First-principles data

We ran TASK on Pb2ZrSnO6 (space group Pmm2) (-1% biaxial strain in the (001) plane) and found that its calculated smallest direct gap is 3.613 eV.

We ran revPBE on Tl2ClI (space group Amm2) and found that its calculated smallest direct gap is 1.719 eV.

We ran DFT-PBEsol on rocksalt zirconium carbide (space group Fm-3m) and found that its density of states within about 0.2 eV of the Fermi level is 0.154 states/eV per atom, its mean Fermi velocity is 5.583 10⁵ m/s, its Drude plasma energy (mean over directions) is 3.207 eV and its resistivity times mean free path, ρλ (mean over directions) is 30.60 10⁻¹⁶ Ω m².

We ran HSEsol on an ultrathin sheet of indium(I) iodide (-1.6% biaxial strain in its plane) and found that its electron affinity is 2.5 eV.

When BiNbSe2Te2 (space group P-6m2) is calculated with PBE+D3(BJ), the volume is 25 Å³/atom.

We ran DFT-HSE06 on Zn2C (space group Fm-3m) and found that its calculated band gap is 0.8 eV.

When BAlNP (space group R3m) (-1% biaxial strain in the (0001) plane) is calculated with HSE06@PBE, the calculated band gap is 1.4 eV.

When bismuth ferrite (space group R3c) (spins ferromagnetic) is calculated with DFT-PBE, the density of states within about 0.2 eV of the Fermi level is 0.609 states/eV per atom, the spin polarisation near the Fermi level is -58.92 % and the largest spin moment on one atom is 2.851 μB. As measured, BiFeO3 (R3c) has an ordered moment of 3.9 μB (for Fe, give or take 0.2, including the spin that spreads onto neighbouring oxygen, at 5 K, by inelastic neutron scattering, on a single crystal).

We ran DFT-PBE on WMoTe4 (space group P-6m2) and found that its calculated band gap is 0.9 eV.

When PdNiSi4 (space group R-3m) is calculated with DFT-PBE, the volume is 15 Å³/atom.

When LaCo2B2 (space group I4/mmm) (-0.8% biaxial strain in the (001) plane) is calculated with DFT-r2SCAN, the density of states within about 0.2 eV of the Fermi level is 0.421 states/eV per atom, the energy relative to the unstrained cell is 1.819 meV/atom and the mean in-plane stress, positive in tension is -2.721 GPa.

When Ta2O5 (space group Pmmn) (on the lattice of V2O5) is calculated with LAK, the calculated smallest direct gap is 3.704 eV. When unstrained Ta2O5 (Amm2) is measured, the band gap is 4.0 eV (powder, diffuse reflectance).

We ran GW (G0W0@PBE) on Si3Ge2Sn (space group P3m1) (+0.5% biaxial strain in the (0001) plane) and found that its calculated smallest direct gap is 0.566 eV.

When PdPt3Ge2Si2 (space group Pm) (+2.4% biaxial strain in the (001) plane) is calculated with MACE-MPA-0 (machine-learned potential), the volume is 16 Å³/atom.

When In2MoO6 (space group P42/mnm) (on the lattice of Ga2MoO6) is calculated with WC, the calculated band gap is 1.5 eV.

When Bi2Sr2CdCu2O8 (space group I4/mmm) is calculated with SevenNet-l3i5 (machine-learned potential) (remark: doubtful: it includes the strain energy of another functional's geometry), the formation energy is -1.4 eV/atom.

When Ag3Bi2SbO6 (space group P-3m1) is calculated with SevenNet-l3i5 (machine-learned potential) (remark: without LO-TO splitting), the highest zone-center phonon is 362 cm-1.

We ran HSE06@PBE on Ca2F3Cl (space group R3m) (at 4 GPa) and found that its calculated smallest direct gap is 7.686 eV.

We ran DFT-r2SCAN on TaOTe (space group Cmmm) and found that its density of states within about 0.2 eV of the Fermi level is 0.546 states/eV per atom.

We ran DFT-PBE on SnSiO4 (space group P-421m) and found that its static dielectric constant is 17.

We ran GFN1-xTB (tight binding) on InAl2BP4 (space group R3m) and found that its volume is 20 Å³/atom.

When Cd2ZnSSe2 (space group I-4m2) is calculated with DFT-r2SCAN, the hole mass (harmonic mean over directions) is 0.284 m_e, the shear modulus (Hill average) is 19.74 GPa, the Young's modulus (Hill average) is 53.26 GPa, the elastic constant C11 is 90.81 GPa and the elastic constant C12 is 32.71 GPa.

When Cu5Co3 (space group P-6m2) is calculated with SevenNet-0 (machine-learned potential), the volume is 13 Å³/atom.

We ran PET-MAD-S 1.6+D3(BJ) (machine-learned potential) on Zr2Br3Cl5 (space group P1) (+1% biaxial strain in the (001) plane) and found that its energy relative to the unstrained cell is 0.488 meV/atom and its mean in-plane stress, positive in tension is 0.262 GPa.